Computed values

Rb2YScSe4 in P2/m, monoclinic, +1.2% [001] uniaxial strain | r2SCAN | unit cell dimension a: 7.125 angstrom | cell parameter along the b axis: 4.121 angstrom | c: 8.369 angstrom | crystallographic density Dx: 4.386 g/cm3 | average nearest-neighbour interatomic distance: 2.949 angstrom | minimum first-shell coordination distance d_min of Sc: 2.771 angstrom
InAlS2 in C2/m, monoclinic | r2SCAN | unit cell dimension a: 10.61 angstrom | cell parameter along the b axis: 5.791 angstrom | c: 6.658 angstrom | crystallographic density Dx: 3.347 g/cm3 | average nearest-neighbour interatomic distance: 2.362 angstrom | β (conventional cell): 93.09 degrees
TaNi2P2 in P-3m1 | r2SCAN | unit cell dimension a: 3.668 angstrom | c: 5.749 angstrom | crystallographic density Dx: 8.933 g/cm3 | average nearest-neighbour interatomic distance: 2.256 angstrom
Ba2PbSnO6 in C2/m, monoclinic | r2SCAN | unit cell dimension a: 10.30 angstrom | cell parameter along the b axis: 5.946 angstrom | c: 5.983 angstrom | crystallographic density Dx: 7.748 g/cm3 | average nearest-neighbour interatomic distance: 2.210 angstrom | β (conventional cell): 125.4 degrees
ZrPdAl in Imma, orthorhombic | r2SCAN | unit cell dimension a: 5.331 angstrom | cell parameter along the b axis: 5.303 angstrom | c: 7.237 angstrom | crystallographic density Dx: 7.293 g/cm3 | average nearest-neighbour interatomic distance: 2.742 angstrom | mean bond length at the Pd site for 6-fold coordination: 2.628 angstrom
Ca6SnO8 in Fm-3m, cubic | r2SCAN | unit cell dimension a: 9.549 angstrom | crystallographic density Dx: 3.717 g/cm3 | average nearest-neighbour interatomic distance: 2.257 angstrom | minimum first-shell coordination distance d_min of O: 2.107 angstrom | distance from O to its farthest first-shell neighbor: 2.387 angstrom
fluorite-type SrCl2 in Fm-3m | HSE06+D3 | unit cell dimension a: 6.971 angstrom | crystallographic density Dx: 3.108 g/cm3 | average nearest-neighbour interatomic distance: 3.019 angstrom | minimum first-shell coordination distance d_min of Cl: 3.019 angstrom | distance from Cl to its farthest first-shell neighbor: 3.019 angstrom [experiment: a = 7 Å (cubic), density 3.052 g/cm³ (cubic, 298 K)]
Cs4BeAs2 in R-3m, rhombohedral | r2SCAN | unit cell dimension a: 6.218 angstrom | c: 27.32 angstrom | crystallographic density Dx: 3.760 g/cm3 | average nearest-neighbour interatomic distance: 2.987 angstrom
InAl2P3 in P3m1, at 1 GPa | r2SCAN | unit cell dimension a: 3.951 angstrom | c: 9.704 angstrom | crystallographic density Dx: 3.312 g/cm3 | average nearest-neighbour interatomic distance: 2.382 angstrom | minimum first-shell coordination distance d_min of P: 2.342 angstrom | distance from P to its farthest first-shell neighbor: 2.542 angstrom
LiCuF2 in R-3m, rhombohedral | HSE06 | unit cell dimension a: 2.940 angstrom | c: 17.42 angstrom | crystallographic density Dx: 4.144 g/cm3 | average nearest-neighbour interatomic distance: 1.875 angstrom
LaYCu2O2Te2 in P4mm, tetragonal | PBEsol | unit cell dimension a: 4.039 angstrom | c: 9.227 angstrom | crystallographic density Dx: 7.084 g/cm3 | average nearest-neighbour interatomic distance: 2.452 angstrom
Mg3ZnO4 in P3m1, -0.75% biaxial strain in the (0001) plane | r2SCAN | unit cell dimension a: 3.215 angstrom | c: 10.47 angstrom | crystallographic density Dx: 3.584 g/cm3 | average nearest-neighbour interatomic distance: 1.964 angstrom | minimum first-shell coordination distance d_min of O: 1.954 angstrom | distance from O to its farthest first-shell neighbor: 1.980 angstrom
D022 VPd3 in I4/mmm, tetragonal, -1% (001) biaxial strain | r2SCAN | unit cell dimension a: 3.817 angstrom | c: 7.872 angstrom | crystallographic density Dx: 10.72 g/cm3 | average nearest-neighbour interatomic distance: 2.699 angstrom | minimum first-shell coordination distance d_min of V: 2.699 angstrom | distance from V to its farthest first-shell neighbor: 2.741 angstrom [experiment: unstrained VPd3 (D022, I4/mmm): a = 3.847, c = 7.753 Å]
r-boron nitride, -1% (0001) biaxial strain | r2SCAN+rVV10 | unit cell dimension a: 2.477 angstrom | c: 9.673 angstrom | crystallographic density Dx: 2.405 g/cm3 | average nearest-neighbour interatomic distance: 1.430 angstrom | minimum first-shell coordination distance d_min of B: 1.430 angstrom | distance from B to its farthest first-shell neighbor: 1.430 angstrom [experiment: unstrained BN (r-BN, R3m): a = 2.504, c = 10.01 Å, density 2.29 g/cm³]
GaAl2P3 in I-4m2, tetragonal, -1% (001) biaxial strain | r2SCAN | unit cell dimension a: 3.827 angstrom | c: 16.54 angstrom | crystallographic density Dx: 2.970 g/cm3 | average nearest-neighbour interatomic distance: 2.357 angstrom | minimum first-shell coordination distance d_min of Ga: 2.358 angstrom | distance from Ga to its farthest first-shell neighbor: 2.358 angstrom
PtNb2S4Se2 in C2/m, monoclinic | r2SCAN+D3(BJ) | unit cell dimension a: 12.17 angstrom | cell parameter along the b axis: 3.308 angstrom | c: 9.936 angstrom | crystallographic density Dx: 6.110 g/cm3 | average nearest-neighbour interatomic distance: 2.424 angstrom | β (conventional cell): 115.0 degrees
Nb2Ru3Sn2 in R3m, rhombohedral | r2SCAN | unit cell dimension a: 4.440 angstrom | c: 21.54 angstrom | crystallographic density Dx: 9.841 g/cm3 | average nearest-neighbour interatomic distance: 2.673 angstrom
GeSi7 in Pmm2, orthorhombic, +1% [001] uniaxial strain | r2SCAN | unit cell dimension a: 3.858 angstrom | cell parameter along the b axis: 7.714 angstrom | c: 5.511 angstrom | crystallographic density Dx: 2.726 g/cm3 | average nearest-neighbour interatomic distance: 2.362 angstrom | minimum first-shell coordination distance d_min of Si: 2.355 angstrom
In2AlGaSe6 in P1, triclinic, pressurized to 4 GPa | r2SCAN | unit cell dimension a: 6.653 angstrom | cell parameter along the b axis: 6.692 angstrom | c: 6.739 angstrom | crystallographic density Dx: 5.331 g/cm3 | average nearest-neighbour interatomic distance: 2.389 angstrom | minimum first-shell coordination distance d_min of Al: 2.302 angstrom
Cd2Hg2ZnSe5 in Cm, monoclinic, -1.5% (001) biaxial strain | r2SCAN | unit cell dimension a: 13.97 angstrom | cell parameter along the b axis: 4.208 angstrom | c: 10.54 angstrom | crystallographic density Dx: 6.577 g/cm3 | average nearest-neighbour interatomic distance: 2.570 angstrom | minimum first-shell coordination distance d_min of Cd: 2.637 angstrom
Ca2RhN2 in I4/mmm, tetragonal | r2SCAN | unit cell dimension a: 3.582 angstrom | c: 12.31 angstrom | crystallographic density Dx: 4.437 g/cm3 | average nearest-neighbour interatomic distance: 2.091 angstrom
RbYS2 in R-3m, rhombohedral | PBEsol | unit cell dimension a: 4.018 angstrom | c: 22.68 angstrom | crystallographic density Dx: 3.747 g/cm3 | average nearest-neighbour interatomic distance: 2.877 angstrom | minimum first-shell coordination distance d_min of S: 2.743 angstrom | distance from S to its farthest first-shell neighbor: 2.743 angstrom [experiment: a = 4.044, c = 22.827 Å (302 K, diffraction)]
InGaSb2Se2 in Pm | r2SCAN+D3(BJ) | unit cell dimension a: 6.559 angstrom | cell parameter along the b axis: 3.977 angstrom | c: 7.549 angstrom | crystallographic density Dx: 5.174 g/cm3 | average nearest-neighbour interatomic distance: 2.578 angstrom | mean bond length at the In site for 4-fold coordination: 2.679 angstrom
RbAg2AuS2 in C2/m, monoclinic | HSE06 | unit cell dimension a: 10.59 angstrom | cell parameter along the b axis: 5.878 angstrom | c: 5.990 angstrom | crystallographic density Dx: 5.010 g/cm3 | average nearest-neighbour interatomic distance: 2.574 angstrom | mean bond length at the Rb site for 18-fold coordination: 4.066 angstrom